Calculated properties

trigonal Sb2 Te3 in P-3m1, no spin / r2SCAN+rVV10 / volume: 33.4 Å3/atom [experimental value: Sb2 Te3 (R-3m): volume 31.24 Å³/atom (diffraction)]
orthorhombic Ag1 As1 S1 in Pnma / a learned potential, on slabs that it relaxed and DFT didn't / Wulff-averaged surface energy from slabs optimized by a machine learning interatomic potential without DFT relaxation: 0.49 J/m² / surface area share of the dominant form in the equilibrium morphology (slabs relaxed by ML potential, not DFT): 29 % / flatness of the equilibrium crystal shape from slabs relaxed with a machine-learning potential rather than DFT: 1.15 / equilibrium morphology elongation (slabs optimised with an ML potential, not with DFT): 1.13 / sphericity Ψ of the Wulff construction from slabs optimized with a machine-learned interatomic potential and not with DFT: 0.94